DFT results

Calculations on 1T-HfSe2 (space group P-3m1) (-1.5% uniaxial strain along [11-20]) with rev-vdW-DF2 yield a computed smallest direct gap of 1.210 eV. Measurements on unstrained HfSe2 (1T, P-3m1) find a smallest direct gap of 2.02 eV (reflectivity).
Calculations on ordered Ge0.125Si0.875 (space group No. 25) with rSCAN yield a volume per atom of 20 Å^3/atom.